Calculated properties

optB86b-vdW run on θ-Fe4Al13 (space group C2/m) finished: volume = 14 Å³/atom
RPBE run on Cr3Ir (space group Pm-3n) (remark: in its own antiferromagnetic order) finished: magnetic moment = 0.0 μB/atom
vdW-DF-cx run on NaCl-type LaS finished: TO phonon at Γ = 270 cm⁻¹
G0W0 from r²SCAN run on Ca10Ge16B6O51 (space group Pba2), r2SCAN-optimized structure finished: computed band gap = 6.1 eV
PBE0 run on alpha-MnAs (space group P63/mmc) finished: magnetic moment = 2.0 μB/atom [experiment: saturation moment per atom = 1.7 μB (NiAs type)]
vdW-DF-cx run on inverse spinel Fe2TiO4 (space group Imma) finished: computed band gap = 0.0 eV [experiment: Fe2TiO4 (Fd-3m): band gap = 2.12 eV]
PBE run on ordered Ba0.9Sr0.1TiO3 (space group P4) finished: volume = 13 Å³/atom
revTPSS run on WTe2 (space group Pmn2_1) finished: volume = 26 Å³/atom
OFR2 run on Tl3AsSe3 (space group R3m) finished: computed least direct gap = 0.63 eV [experiment: band gap = 1.3 eV]
r²SCAN+D3 run on antifluorite Mg2Ge (space group Fm-3m) (remark: of the electrons alone, at long wavelengths) finished: refractive index = 3.57, birefringence = 0.000 [experiment: refractive index = 3.9 (at 550 nm, approximate value)]
r²SCAN-L run on CoGa3 (space group P4_2/mnm) finished: formation energy = -0.2 eV/atom [experiment: formation enthalpy = -118 kJ/mol (give or take 0.023, by high-temperature direct synthesis calorimetry)]
r²SCAN+rVV10 run on langasite-type Ca3Ga3TaSi2O14 finished: isotropic shear modulus = 43.5 GPa, isotropic Young's modulus = 116 GPa, isotropic Poisson's ratio = 0.334, elastic constant C11 = 165 GPa, elastic constant C12 = 81.5 GPa, elastic constant C13 = 83.9 GPa [experiment: C11 = 156.4 GPa (296 K, at constant electric field), C12 = 74.6 GPa (296 K, at constant electric field), C13 = 70.6 GPa (4.2 K, ultrasonic pulse-echo)]